{"compound": "monoclinic GeO8TiZr2", "space_group": "Cm", "system": "(010) in-plane biaxial strain of -1.2%", "method": "GGA-PBEsol", "volume per atom [Å³ per atom]": 13}
{"compound": "rhombohedral AsClInLi", "space_group": "R3m", "method": "GGA-PBEsol", "volume per atom [Å³ per atom]": 26}
{"compound": "orthorhombic SSn", "space_group": "Pnma", "method": "rVV10", "volume per atom [Å³ per atom]": 26, "measured": "volume = 24.31 Å³/atom (diffraction)"}
{"compound": "K3TaO8", "space_group": "I-42m", "system": "+0.75% biaxial strain in the (001) plane", "method": "GGA-PBEsol", "volume per atom [Å³ per atom]": 15}
{"compound": "rhombohedral CrCuFe2Ti4", "space_group": "R3m", "method": "SevenNet-0 (machine-learned potential)", "volume per atom [Å³ per atom]": 13}
{"compound": "cubic BaTiO3", "space_group": "Pm-3m", "method": "GGA-PBE", "volume per atom [Å³ per atom]": 13, "measured": "volume = 13.14 Å³/atom (298 K, diffraction)"}
{"compound": "hexagonal Ga3Hf3Mn2", "space_group": "P63/mcm", "method": "GGA-PBE", "volume per atom [Å³ per atom]": 17}
{"compound": "orthorhombic O8Si3Ti", "space_group": "Immm", "method": "rigid-ion Morse (force field)", "volume per atom [Å³ per atom]": 9}
{"compound": "MnP", "space_group": "P63/mmc", "method": "optB88-vdW", "remark": "not the ground state; doubtful", "volume per atom [Å³ per atom]": 13, "measured": "MnP (Pnma): volume = 12.34 Å³/atom (diffraction)"}
{"compound": "rhombohedral Al2O3", "space_group": "R3m", "system": "+1.6% [0001] uniaxial strain", "method": "PBE+D3", "remark": "doubtful", "volume per atom [Å³ per atom]": 9, "measured": "unstrained Al2O3 (R-3c): volume = 8.53 Å³/atom (diffraction)"}
{"compound": "TiNbO4", "space_group": "Cmmm", "method": "GGA-PBEsol", "volume per atom [Å³ per atom]": 11}
{"compound": "monoclinic ordered W0.8Mo0.2N", "space_group": "Cm", "method": "revPBE", "volume per atom [Å³ per atom]": 10}